Computed values

orthorhombic NiGe in Pnma, -1.5% uniaxial strain along [001] by DFT (LDA) → volume 13 Å^3/atom [expt.: unstrained NiGe (Pnma): volume = 13.40 Å³/atom (diffraction)]
Zr10AlSi6Sn in P-31m by DFT (PBEsol) → formation energy per atom -0.8 eV/atom
SiIn in P63mc by DFT (LDA) (remark: doubtful: it includes the strain energy of another functional's geometry) → E − E(I-4m2) 105.5 meV/atom
Co3Cu3Cd2N2 in P-4m2, +0.8% biaxial strain in the (001) plane by HSE03 → calculated band gap 0.0 eV
PdPt2Fe in Pmmm, #47, using the FePt2Ni cell parameters by DFT (PBEsol) → average nearest-neighbour interatomic distance 2.614 Å, average nearest-neighbor distance at the 12-coordinate Pd site 2.664 Å
TiPrO3 in R-3c, #167 by DFT (PBE) → net magnetic moment μ 0.5 μB/atom [expt.: TiPrO3 (phase not stated): saturation moment per atom = 0.1 μB (4.2 K, net moment of non-collinear magnetic structure, magnetization)]
hexagonal WO3 in P6/mmm, at 3 GPa by DFT (LDA) → direction-averaged hole mass m_h (harmonic mean) 1.839 m_e
wurtzite SiC, starting prototype: wurtzite by GFN1-xTB (tight binding) → E − E(R3m) 21.92 meV/atom
Al2FeLaO6 in P4/mmm, #123 by MACE-MPA-0 (machine-learned potential) → volume 11 Å^3/atom
MoZrLi2O4 in P-6m2, #187, +1.5% equibiaxial strain in (0001) by DFT (PBEsol) → lattice parameter a 2.977 Å, length of lattice vector c 10.43 Å, theoretical density 5.499 g/cm3, average nearest-neighbour interatomic distance 2.071 Å, shortest Zr–neighbor distance in the first coordination shell 2.208 Å, maximum first-shell bond length around zirconium 2.208 Å
GaInZn2O5 in P63/mmc, #194, +1.5% equibiaxial strain in (0001) by DFT (PBEsol) (remark: doubtful) → direction-averaged hole mass m_h (harmonic mean) 2.818 m_e
ZrCo5La3O14 in P1, #1 by PBE+U → net magnetic moment μ 0.2 μB/atom